Formula, Space group, Case, Functional, Result, measured
ordered Cs₁.₅Rb₀.₅Te, No. 115, -, r²SCAN, electron effective mass m* 0.33 mₑ, -
Ta₂Se, No. 129, "+2.4% uniaxial strain along [100], other dimensions held", HSE06+D3(BJ), theoretical band gap 0.00 eV, "unstrained Ta2Se (P4/nmm): band gap = 0 eV (a metal, no gap)"